MnTe (Fm-3m, No. 225) by GGA-PBEsol → DOS within ~0.2 eV of E_F 0.781 states/eV per atom, ⟨v_F⟩ 5.282 10⁵ m/s, electron spin polarization in an energy window around E_F -42.39 %, largest on-site spin moment 3.803 μ_B [experimental value: MnTe (P63/mmc): ordered moment = 4.35 μB (single crystal, for Mn, single-crystal neutron diffraction at 90 K)]